Simulation summary

wurtzite BeS / PET-OMat-S (machine-learned potential) / isotropic average of the lattice thermal conductivity tensor at room temperature 121.1 W m-1 K-1 / κ_L perpendicular to c at room temperature 123.7 W m-1 K-1 / lattice thermal conductivity κ_L along c at room temperature 116.0 W m-1 K-1 / κ_l,avg (300 K, no isotope scattering) 129.4 W m-1 K-1
tetragonal Mg2ZnO3 (space group I4/mmm), +1.2% uniaxial strain along [110] / r2SCAN meta-GGA / isotropic average of the lattice thermal conductivity tensor at room temperature 20.03 W m-1 K-1 / κ_L perpendicular to c at room temperature 22.89 W m-1 K-1 / κ_l,avg (300 K, no isotope scattering) 20.64 W m-1 K-1
trigonal In2AlN3 (space group P-3m1), at 6 GPa / PET-OMat-S (machine-learned potential) / isotropic average of the lattice thermal conductivity tensor at room temperature 7.973 W m-1 K-1 / κ_L perpendicular to c at room temperature 7.797 W m-1 K-1 / lattice thermal conductivity κ_L along c at room temperature 8.324 W m-1 K-1 / κ_l,avg (300 K, no isotope scattering) 7.979 W m-1 K-1
rock-salt CaSe (space group Fm-3m) / PET-OMat-S (machine-learned potential) / isotropic average of the lattice thermal conductivity tensor at room temperature 13.05 W m-1 K-1 / κ_l,avg (300 K, no isotope scattering) 14.17 W m-1 K-1
rhombohedral ordered Sn1.5GeSi0.5N4 (space group R3m), at 1.5 GPa / PET-OMat-S (machine-learned potential) / isotropic average of the lattice thermal conductivity tensor at room temperature 14.66 W m-1 K-1 / κ_L perpendicular to c at room temperature 11.62 W m-1 K-1 / lattice thermal conductivity κ_L along c at room temperature 20.74 W m-1 K-1 / κ_l,avg (300 K, no isotope scattering) 15.41 W m-1 K-1
orthorhombic AlBN2 (space group Pmn2_1), at 16 GPa / PET-OMat-S (machine-learned potential) / isotropic average of the lattice thermal conductivity tensor at room temperature 100.2 W m-1 K-1 / κ_l,avg (300 K, no isotope scattering) 102.7 W m-1 K-1
MgZn4O5 (space group I4/mmm), +1.5% biaxial strain in the (100) plane / PET-OMAD-S (machine-learned potential) / isotropic average of the lattice thermal conductivity tensor at room temperature 5.568 W m-1 K-1 / κ_L perpendicular to c at room temperature 6.031 W m-1 K-1 / κ_l,avg (300 K, no isotope scattering) 5.607 W m-1 K-1
InGa3Al2As6 (space group P3m1) / PET-OMat-S (machine-learned potential) / isotropic average of the lattice thermal conductivity tensor at room temperature 16.02 W m-1 K-1 / κ_L perpendicular to c at room temperature 18.70 W m-1 K-1 / lattice thermal conductivity κ_L along c at room temperature 10.67 W m-1 K-1 / κ_l,avg (300 K, no isotope scattering) 16.18 W m-1 K-1
monoclinic Cu3ScAl2O6 (space group C2/m) / r2SCAN meta-GGA / isotropic average of the lattice thermal conductivity tensor at room temperature 21.81 W m-1 K-1 / κ_l,avg (300 K, no isotope scattering) 22.03 W m-1 K-1
cubic BN / PET-OMat-S+D3(BJ) (machine-learned potential) / isotropic average of the lattice thermal conductivity tensor at room temperature 808.6 W m-1 K-1 / κ_l,avg (300 K, no isotope scattering) 1673 W m-1 K-1 [experiment: thermal conductivity 6 W/(cm K) (cubic, 300 K)]
chalcopyrite BeSiN2 (space group I-42d), -1% biaxial strain in the (110) plane / PET-MAD-S 1.6 (machine-learned potential) / isotropic average of the lattice thermal conductivity tensor at room temperature 175.9 W m-1 K-1 / κ_L perpendicular to c at room temperature 168.6 W m-1 K-1 / lattice thermal conductivity κ_L along c at room temperature 190.5 W m-1 K-1 / κ_l,avg (300 K, no isotope scattering) 184.0 W m-1 K-1
ZnSnAs2 (space group P-4m2) / PET-OMat-S (machine-learned potential) / isotropic average of the lattice thermal conductivity tensor at room temperature 15.76 W m-1 K-1 / κ_L perpendicular to c at room temperature 16.78 W m-1 K-1 / lattice thermal conductivity κ_L along c at room temperature 13.72 W m-1 K-1 / κ_l,avg (300 K, no isotope scattering) 16.21 W m-1 K-1 [experiment: ZnSnAs2 (chalcopyrite, I-42d): thermal conductivity 15 W/(m K) (300 K)]
cubic Rb2LiIrF6 (space group Fm-3m) / r2SCAN meta-GGA / isotropic average of the lattice thermal conductivity tensor at room temperature 1.433 W m-1 K-1 / κ_l,avg (300 K, no isotope scattering) 1.434 W m-1 K-1
trigonal Mg6Te5S (space group P31m) / r2SCAN meta-GGA / isotropic average of the lattice thermal conductivity tensor at room temperature 7.981 W m-1 K-1 / κ_L perpendicular to c at room temperature 7.755 W m-1 K-1 / lattice thermal conductivity κ_L along c at room temperature 8.433 W m-1 K-1 / κ_l,avg (300 K, no isotope scattering) 8.290 W m-1 K-1
hexagonal GaAl2N3 (space group P6_3mc), +1% biaxial strain in the (0001) plane / PET-OMat-S (machine-learned potential) / isotropic average of the lattice thermal conductivity tensor at room temperature 122.5 W m-1 K-1 / κ_L perpendicular to c at room temperature 142.9 W m-1 K-1 / lattice thermal conductivity κ_L along c at room temperature 81.76 W m-1 K-1 / κ_l,avg (300 K, no isotope scattering) 127.9 W m-1 K-1
orthorhombic B3NP2 (space group Imm2), +3.6% uniaxial strain along [001] / PET-OMAD-S (machine-learned potential) / isotropic average of the lattice thermal conductivity tensor at room temperature 120.4 W m-1 K-1 / κ_l,avg (300 K, no isotope scattering) 125.9 W m-1 K-1
rhombohedral NaPbSeCl (space group R3m) / r2SCAN meta-GGA / isotropic average of the lattice thermal conductivity tensor at room temperature 1.007 W m-1 K-1 / κ_L perpendicular to c at room temperature 1.150 W m-1 K-1 / lattice thermal conductivity κ_L along c at room temperature 0.723 W m-1 K-1 / κ_l,avg (300 K, no isotope scattering) 1.010 W m-1 K-1
monoclinic PNO (space group Cc) / PET-OMAD-S (machine-learned potential) / isotropic average of the lattice thermal conductivity tensor at room temperature 37.77 W m-1 K-1 / κ_l,avg (300 K, no isotope scattering) 37.81 W m-1 K-1
1T-HfS2 (space group P-3m1) / PET-OMat-S+D3(BJ) (machine-learned potential) / isotropic average of the lattice thermal conductivity tensor at room temperature 11.05 W m-1 K-1 / κ_L perpendicular to c at room temperature 15.03 W m-1 K-1 / lattice thermal conductivity κ_L along c at room temperature 3.087 W m-1 K-1 / κ_l,avg (300 K, no isotope scattering) 11.12 W m-1 K-1
CdHgS2 (space group Pmc21) / PET-OMAD-S (machine-learned potential) / isotropic average of the lattice thermal conductivity tensor at room temperature 1.588 W m-1 K-1 / κ_l,avg (300 K, no isotope scattering) 1.602 W m-1 K-1
rhombohedral LiYS2 (space group R-3m) / GGA-PBEsol (remark: doubtful) / isotropic average of the lattice thermal conductivity tensor at room temperature 3.543 W m-1 K-1 / κ_L perpendicular to c at room temperature 4.498 W m-1 K-1 / κ_l,avg (300 K, no isotope scattering) 3.554 W m-1 K-1
tetragonal CdZn5Se6 (space group P-4m2) / PET-OMat-S (machine-learned potential) / isotropic average of the lattice thermal conductivity tensor at room temperature 7.379 W m-1 K-1 / κ_L perpendicular to c at room temperature 8.141 W m-1 K-1 / lattice thermal conductivity κ_L along c at room temperature 5.856 W m-1 K-1 / κ_l,avg (300 K, no isotope scattering) 7.633 W m-1 K-1 [experiment: CdZn5Se6 (alloy, F-43m): thermal conductivity 3.946 W/(m K) (295 K, photopyroelectric diffusivity and effusivity)]
rhombohedral ordered Ga0.5Al0.5N (space group R-3m), at 1.5 GPa / GGA-PBEsol (remark: doubtful) / isotropic average of the lattice thermal conductivity tensor at room temperature 19.34 W m-1 K-1 / κ_L perpendicular to c at room temperature 19.39 W m-1 K-1 / lattice thermal conductivity κ_L along c at room temperature 19.23 W m-1 K-1 / κ_l,avg (300 K, no isotope scattering) 19.48 W m-1 K-1
Mg6TeS5 (space group P31m) / PET-OMat-S (machine-learned potential) / isotropic average of the lattice thermal conductivity tensor at room temperature 9.036 W m-1 K-1 / κ_L perpendicular to c at room temperature 8.673 W m-1 K-1 / lattice thermal conductivity κ_L along c at room temperature 9.762 W m-1 K-1 / κ_l,avg (300 K, no isotope scattering) 9.399 W m-1 K-1